Simulation summary

According to DFT (r2SCAN), Li₂TeO₄ in #13 has an energy above competing phases of 6 meV/atom.
According to DFT (r2SCAN), Cu₂ZrGeS₄ in #12 has a density of 4.50 g/cm³ and an energy above competing phases of 82 meV/atom.
According to r2SCAN+rVV10, the lanthanum gadolinium bromide LaGdBr₆ in #146 has a density of 4.32 g/cm³, an energy above competing phases of 76 meV/atom and a cohesive energy of 4.31 eV/atom.
According to hybrid DFT (HSE06), the potassium silver arsenide K₃Ag₃As₂ in #166 has a calculated least direct gap of 1.64 eV.
According to DFT (r2SCAN), cubic CsSnBr₃ in #221 has an electronic permittivity by r2SCAN of 6.82.
According to r2SCAN, a crystal of germanium grown at 900 °C with gallium impurities at a density of 10^20.4 cm⁻³ has a log10 of the holes per cm³ of 20.40 and a log10 of the solubility per cm³ of 20.94.
According to r2SCAN+rVV10, the strontium uranium oxide SrUO₄ in #57 has a net moment of 0.00 μB/atom.
At the DFT (r2SCAN) level, the Co-Cu-Ga compound CoCuGa₃ in #156 shows a net moment of 0.00 μB/atom.
According to r2SCAN+rVV10, the Li-Ru-Al compound LiRu₂Al₃ in #65 has a net moment of 0.00 μB/atom.
At the DFT (r2SCAN) level, the barium aluminum germanide BaAl₂Ge₂ in #139 shows a volume of 23.8 Å³/atom. As measured, it has a volume of 23.56 Å³/atom (diffraction).
At the r2SCAN, against HSE06's band edges level, interstitial H in Li2PdH6 in Fm-3m shows an interstitial hydrogen's donor level below the conduction-band bottom of 0.41 eV, a defect's acceptor level, above the valence-band top of 2.63 eV and a defect's deepest level, from the nearer band edge of 0.41 eV.
According to r2SCAN+rVV10, GaSbO₄ in #113 has a density of 6.61 g/cm³, an energy above competing phases of -105 meV/atom and a cohesive energy of 4.74 eV/atom. As measured, GaSbO4 (tetragonal, P42/mnm) has a density of 6.57 g/cm³.